ordered Hf0.75Ti0.25O2 (P-4m2, No. 115) by PBEsol => atomic volume 10.5 Å^3/atom
Ba2SrPbO (P4/mmm, No. 123), (001) in-plane biaxial strain of +3.6% by PBE => atomic volume 33.4 Å^3/atom
AlB3As4 (Imm2, No. 44) by GFN1-xTB (tight binding) (remark: doubtful: it relaxed to a cell whose proportions differ from the given one's by over 8%) => atomic volume 16.7 Å^3/atom
Zr3Te2S (R32, No. 155), (0001) in-plane biaxial strain of -0.8% by PET-OMat-S (machine-learned potential) => atomic volume 22.1 Å^3/atom
Bi3Se4Br (C2/m, No. 12), uniaxially strained by -1.6% along [010] by GFN1-xTB (tight binding) => atomic volume 25.0 Å^3/atom
C15 HfW2 (Fd-3m, No. 227), uniaxially strained by +2% along [111] by PET-OMat-S (machine-learned potential) => atomic volume 18.6 Å^3/atom; vs measured: unstrained HfW2 (Fd-3m): volume 18.28 Å³/atom (diffraction)
ordered Cd0.5Zn0.5O (P1, No. 1), 58% unlike-species pairs, Cm ordering by MACE-MPA-0 (machine-learned potential) => atomic volume 14.5 Å^3/atom
Zr10Al3Sb3 (P-62m, No. 189), (0001) in-plane biaxial strain of -1.2% by SevenNet-l3i5 (machine-learned potential) => atomic volume 21.6 Å^3/atom
TiTaRu2 (Fm-3m, No. 225) by PBE => atomic volume 15.3 Å^3/atom
niobium nitride (NbN) (P63mc, No. 186) by PBEsol => atomic volume 12.9 Å^3/atom; vs measured: NbN (Fm-3m): volume 10.50 Å³/atom (diffraction)
ordered ZnSe0.5Te0.5 (Pmn21, No. 31) by PBEsol => atomic volume 25.1 Å^3/atom
ScIrPd (Imma, No. 74) by PBE => atomic volume 17.1 Å^3/atom
CdZnSi2O6 (R3, No. 146) by MACE-MPA-0+D3(BJ) (machine-learned potential) => atomic volume 9.9 Å^3/atom
lanthanum fluoride (LaF3) (Pm-3m, No. 221) by PBEsol => atomic volume 24.9 Å^3/atom; vs measured: LaF3 (P-3c1): volume 13.69 Å³/atom (diffraction)
zinc indate (ZnIn2O4) (Pnma, No. 62), pressurized to 6 GPa by PBEsol => atomic volume 12.2 Å^3/atom
Mg2Zn5O7 (Cm), -1.2% biaxial strain in the (001) plane by rigid-ion Morse (force field) => atomic volume 11.6 Å^3/atom
IrPd3Si4 (Pm, No. 6) by MACE-MPA-0 (machine-learned potential) => atomic volume 14.7 Å^3/atom
lanthanum yttrium oxide (LaYO3) (P3m1, No. 156), pressurized to 10 GPa by LDA => atomic volume 13.5 Å^3/atom
VMoN2 (P63/mmc, No. 194), 25% unlike-species pairs, P-3m1 ordering by PET-MAD-S 1.6 (machine-learned potential) => atomic volume 9.4 Å^3/atom
Sr2MnO3 (C2/c, No. 15) by PBE+U => atomic volume 16.2 Å^3/atom
Dy2Ni3Ga9 (Cmcm, No. 63) by PBE => atomic volume 16.2 Å^3/atom
RuCo8Ni (P3m1, No. 156) by PET-OMat-S (machine-learned potential) => atomic volume 11.2 Å^3/atom
antiperovskite Sc3InB (Pm-3m), at 6 GPa by PET-OMat-S (machine-learned potential) => atomic volume 19.2 Å^3/atom; vs measured: Sc3InB (Pm-3m) at ambient pressure: volume 18.96 Å³/atom (diffraction)
LaNi3 (R-3m, No. 166), uniaxially strained by +2% along [1-100] by PET-OMat-S (machine-learned potential) => atomic volume 15.3 Å^3/atom; vs measured: unstrained LaNi3 (R-3m): volume 15.56 Å³/atom (diffraction)